Compound	Space group	Case	Functional	Remark	Result	lab value
rock-salt LaAs	Fm-3m	at 4 GPa	DFT (PBE)	without LO-TO splitting	highest phonon wavenumber at q = 0 (without LO–TO splitting) 137 cm⁻¹	-
Ge3Si5	Amm2	uniaxially strained by -1.6% along [010]	r2SCAN meta-GGA	without LO-TO splitting	highest phonon wavenumber at q = 0 (without LO–TO splitting) 486 cm⁻¹	-
Sr4As2O	I4/mmm	uniaxially strained by -1.5% along [110]	revPBE	-	calculated Eg^dir 1.462 eV	-
Zr-W-Bi compound Zr3W3Bi2	R32	-	DFT (PBE)	-	E_form 0.3 eV per atom	-
palladium nickel germanide (PdNiGe2)	Pmn21	biaxially strained by -1.2% in the (001) plane	DFT (PBEsol)	-	calculated electronic band gap 0.0 eV	-
YIn2BN4	I4/mmm	-	r2SCAN meta-GGA	-	calculated electronic band gap 0.7 eV	-
La-Pt-Zn compound LaPt2Zn	P63/mmc	using the LaNi2Zn cell parameters	DFT (PBEsol)	-	calculated electronic band gap 0.0 eV	-
HfZrAlN3	P3m1	-	BLYP	-	density of states within about 0.4 eV of the Fermi energy 0.174 states/eV per atom	-
TaSbO5	Pmc21	-	DFT (PBEsol)	-	E_form -2.1 eV per atom	-
titanium tantalum aluminum carbide (Ti3Ta3Al2C4)	P3m1	-	DFT (PBE)	-	density of states within about 0.4 eV of the Fermi energy 0.318 states/eV per atom	-
W-Mo-Co compound WMoCo6	P-6m2	-	WC	-	density of states within about 0.2 eV of the Fermi energy 0.792 states/eV per atom; spin polarization around the Fermi energy -6.22 %; largest local spin magnetic moment μ_spin 0.329 μB	-
praseodymium iron fluoride (PrFe2F8)	Fmm2	-	PBE+U	-	V/N 14 Å^3/atom	-
hafnium zirconium niobium nitride (Hf2ZrNbN4)	P-6m2	-	PET-MAD-S 1.6 (machine-learned potential)	-	Hill shear modulus 178.1 GPa; Hill Young's modulus EH 424.9 GPa; single-crystal elastic constant C11 480.4 GPa; single-crystal elastic constant C12 117.2 GPa; single-crystal elastic constant C13 86.98 GPa; single-crystal elastic constant C33 535.8 GPa	-
perovskite potassium zinc fluoride	Pm-3m	-	r2SCAN meta-GGA	-	mass density 4.047 g/cm3; mean NN distance 2.191 angstrom; lattice parameter along the a axis 4.046 angstrom; average Zn-site bond length (6 nearest neighbors) 2.023 angstrom	density = 4.024 g/cm³ (cubic perovskite, 295 K, X-ray density), a = 4.055 Å
MgGeZn2O4	P3m1	-	DFT (PBE)	without LO-TO splitting	highest phonon wavenumber at q = 0 (without LO–TO splitting) 538 cm⁻¹	-
GaYN2	P4/mmm	-	LAK	doubtful: the average over energy may be far from the value at the Fermi level itself, and can even change the other way	density of states within about 0.2 eV of the Fermi energy 0.079 states/eV per atom	-